Simulation summary

PBEsol run on RhAgS2 (space group R-3m) finished: lowest zone-center optical phonon frequency (negative if imaginary) = 68.34 1/cm
PET-MAD-S 1.6+D3(BJ) (machine-learned potential) run on RbMg4Sb3 (space group P4/mmm) finished: volume = 30.1 Å^3/atom
MACE-MPA-0 (machine-learned potential) run on BaSrLuAsO6 (space group F-43m) finished: E_f = -2.78 eV/atom
PBEsol run on FeB-type titanium monoboride finished: volume = 10.4 Å^3/atom [expt.: volume 10.67 Å³/atom (diffraction)]
LDA run on CoNiCuAl2 (space group P3m1) finished: E_f = -0.28 eV/atom
MACE-MPA-0 (machine-learned potential) run on Hg4S2SeTe (space group Cm) finished: volume = 30.6 Å^3/atom
GW (G0W0@r2SCAN) run on HgIn2PbBr4 (space group C2/m) finished: theoretical band gap Eg = 2.17 eV
M05-2X run on Al4InP5 (space group R3m) finished: theoretical band gap Eg = 3.82 eV
PET-MAD-S 1.6 (machine-learned potential) run on ZnAuCuGeS4 (space group I-4) (remark: doubtful: the cell and its end members may not have kept one structure) finished: mixing enthalpy with respect to I-4 Cu2ZnGeS4 and I-4 Au2ZnGeS4 = 15.51 meV/atom
PBEsol run on PtMgSrSi2 (space group F222) finished: DOS near EF (about ±0.4 eV) = 0.353 states/eV per atom, largest normal-mode wavenumber at the simulation cell's Brillouin-zone center = 404.3 1/cm
r2SCAN run on Ni3Mg2Si Laves phase finished: E_f = -0.45 eV/atom
optB86b-vdW run on Li3Na3TePo2 (space group Imm2) (remark: doubtful: it includes the strain energy of another functional's geometry) finished: E_f = -0.85 eV/atom
r2SCAN run on Zr4CN3 (space group R-3m), +3% shear strain between [0001] and [1-100] finished: lowest zone-center optical phonon frequency (negative if imaginary) = 116.2 1/cm
LAK run on Pd2Fe7 (space group P-31m), on the lattice of Co2Fe7 finished: magnetic moment = 2.13 Bohr magnetons per atom
PET-OMat-S (machine-learned potential) run on TlGaOs (space group I4mm) finished: elastic stiffness constant C44 = 28.99 GPa, Poisson's ratio νH in the Hill approximation = 0.299, longitudinal sound velocity vl (polycrystalline) = 3.132 km/s, vt (polycrystal) = 1.676 km/s, Debye temperature from elastic wave velocities = 210.9 K
r2SCAN run on AuLaNaP (space group F-43m) finished: directionally averaged lattice thermal conductivity κL at 300 K = 1.049 W/(m·K), mean κ_lat of the monoisotopic crystal at T = 300 K = 1.049 W/(m·K)
r2SCAN+D3(BJ) run on LaCS (space group C2/m) finished: theoretical band gap Eg = 2.01 eV
r2SCAN+rVV10 run on CoAl2 (space group Fm-3m), on the lattice of PtAl2 finished: DOS near EF (about ±0.2 eV) = 0.703 states/eV per atom, average band velocity magnitude at EF = 5.279 10⁵ m/s, largest atomic spin magnetic moment = 0.001 μ_B
HSE12 run on Ni2Te (space group Cmcm), (010) plane strained biaxially by +1% finished: DOS near EF (about ±0.2 eV) = 0.387 states/eV per atom
r2SCAN+D4 run on InGaAlAs3 (space group Cc), on the lattice of InGaAlP3 finished: theoretical Eg^dir = 1.847 eV
MGGAC run on AlGaCo2 (space group Fm-3m) finished: DOS near EF (about ±0.2 eV) = 0.438 states/eV per atom, average band velocity magnitude at EF = 2.823 10⁵ m/s
r2SCAN run on hexagonal close-packed lead finished: a-axis lattice constant = 3.510 Å, lattice parameter c = 5.802 Å, mass density = 11.11 g/cc, mean nearest-neighbour (NN) spacing = 3.510 Å [expt.: a = 3.48, c = 5.59 Å (diffraction); Pb (Fm-3m): density 11.36 g/cm³ (293 K, rolled)]
r2SCAN run on AuRb4I3 (space group Cmmm) (remark: doubtful) finished: directionally averaged hole effective mass (harmonic mean) = 3.769 mₑ
MACE-MPA-0 (machine-learned potential) run on BiSrPO6 (space group P312) finished: volume = 13.9 Å^3/atom
TASK run on AlSiTe (space group R-3m) finished: directionally averaged hole effective mass (harmonic mean) = 0.375 mₑ
PBEsol run on Ag2LaSrP2 (space group P-3m1) (remark: without LO-TO splitting) finished: highest optical phonon frequency at Γ = 276 1/cm
r2SCAN run on InBr2I (space group P6_3/mmc) finished: E_f = -0.52 eV/atom
HSE06+BSE run on MgSnO3 (magnesium metastannate) (space group Cmcm) finished: refractive index at λ = 589 nm from the Bethe–Salpeter equation = 1.995
r2SCAN+D3(BJ) run on As4Te3 (space group R-3m), at p = 1.5 GPa finished: volume = 24.8 Å^3/atom
r2SCAN run on Bi2AsSeS (space group C2/m) finished: directionally averaged hole effective mass (harmonic mean) = 0.319 mₑ, largest normal-mode wavenumber at the simulation cell's Brillouin-zone center = 288.3 1/cm, mixing enthalpy with respect to C2/m Bi2AsS2 and C2/m Bi2AsSe2 = -1.075 meV/atom
MACE-MPA-0 (machine-learned potential) run on Rb2HfCl6 (rubidium hafnium chloride) (space group R-3) finished: volume = 31.8 Å^3/atom
r2SCAN run on Ga4SrS7 (space group C2/c) finished: volume = 24.6 Å^3/atom